DFT results

Task: estimate the SevenNet-l3i5 (machine-learned potential) result for TiTaAl2 (P3m1) (-2.4% biaxial strain in the (0001) plane).
Answer: energy relative to the unstrained cell 6.907 meV/atom and mean in-plane stress, positive in tension -2.863 GPa

Task: estimate the r2SCAN meta-GGA result for trigonal PbCdTe2 (P3m1, no. 156) (remark: doubtful).
Answer: hole mass (harmonic mean over directions) 0.486 m_e

Task: estimate the r2SCAN meta-GGA result for tetragonal In2GaP3 (I-4m2, no. 119).
Answer: calculated smallest direct gap 1.222 eV

In the lab, PdTe2 (P-3m1) at ambient pressure shows a volume of 23.90 Å³/atom (113 K, diffraction).
Q: What does MACE-MPA-0 (machine-learned potential) give for cubic palladium ditelluride (PdTe2) (Pa-3, no. 205) (at p = 2 GPa)?
A: The volume is 24.3 Å³/atom.

Q: What does Stillinger-Weber (force field) give for monoclinic Cd6ZnSeTe6 (Cm, no. 8)?
A: The volume is 32.2 Å³/atom.

Task: estimate the r2SCAN meta-GGA result for cubic CoPtAl2 (Fm-3m, no. 225).
Answer: magnetic moment 0.31 μB/atom

Q: What does DFT-LDA give for ZrMoN2 (P-6m2) (remark: doubtful: it includes the strain energy of another functional's geometry)?
A: The formation energy is -1.46 eV/atom.

Q: What does DFT (PBE) give for orthorhombic K5RbS6 (Amm2, no. 38) (biaxially strained by -4.5% in the (100) plane, cell otherwise fixed)?
A: The energy relative to the unstrained cell is 20.34 meV/atom and the mean in-plane stress, positive in tension is -2.477 GPa.

Task: estimate the PET-OMat-S (machine-learned potential) result for trigonal MnZnS2 (P-3m1, no. 164) (remark: not the ground state).
Answer: bulk modulus 78 GPa

Experiment gives BiPd (Cmc21) a band gap of 0 eV (orthorhombic, a metal, no gap).
Q: What does revPBE give for polarite (BiPd)?
A: The calculated band gap is 0.00 eV.

Task: estimate the DFT (PBEsol) result for a sheet of NbMoS3Se (remark: doubtful).
Answer: work function 5.95 eV

Task: estimate the PET-OMat-S (machine-learned potential) result for orthorhombic Ru3Co2NiAl6 (Cmmm, no. 65) (remark: without LO-TO splitting).
Answer: highest zone-center phonon 360 cm-1

Q: What does PET-OMat-S (machine-learned potential) give for trigonal HfSi2C3 (P3m1, no. 156) (remark: without LO-TO splitting)?
A: The highest zone-center phonon is 840 cm-1.

As measured, unstrained ZnO (P63mc) has a band gap of 3.3 eV (298 K).
Task: estimate the HSE06@PBE result for wurtzite zinc(II) oxide (P63mc, no. 186) (+1.5% (0001) biaxial strain).
Answer: calculated smallest direct gap 2.580 eV

Q: What does DFT (PBEsol) give for Ba4GaTaO8 (C2/m) (+3.6% uniaxial strain along [100], other dimensions held)?
A: The electron effective mass is 0.40 m_e.

Task: estimate the rev-vdW-DF2 result for MoSSe (P63mc).
Answer: volume 19.5 Å³/atom

Task: estimate the DFT (PBE) result for monoclinic ordered CdS0.5Se0.5 (Cm, no. 8) (50% unlike-species pairs, Cm ordering).
Answer: energy relative to the Cm order with 44% unlike pairs -1.005 meV/atom

Q: What does DFT (PBEsol) give for hexagonal LaIr3Ge2 (P6/mmm, no. 191) (+3% [1-100] uniaxial strain)?
A: The density of states within about 0.2 eV of the Fermi level is 0.314 states/eV per atom, the energy relative to the unstrained cell is 12.68 meV/atom and the uniaxial stress, positive in tension is 7.570 GPa.

Task: estimate the HSE06@PBE result for RbGaO2 (Fd-3m).
Answer: calculated band gap 4.29 eV

Q: What does optB86b-vdW give for Re3SnC (Pm-3m)?
A: The lowest optical phonon at the zone centre (negative if imaginary) is -124.6 cm⁻¹.

Task: estimate the DFT (PBE) result for W2RhCoAl4 (R-3m) (at 12 GPa).
Answer: volume 13.4 Å³/atom

Q: What does HSE06 hybrid DFT give for tetragonal Sr3Hf2SnO9 (P4/mmm, no. 123)?
A: The calculated smallest direct gap is 5.053 eV.

Task: estimate the GFN1-xTB (tight binding) result for W4S3Se5 (P3m1) (P3m1 order with 30% unlike pairs).
Answer: calculated smallest direct gap 1.553 eV

Q: What does DFT (PBE) give for tetragonal RuIr (P4/mmm, no. 123) (+2.25% (001) biaxial strain) (remark: without LO-TO splitting)?
A: The highest zone-center phonon is 155 cm-1.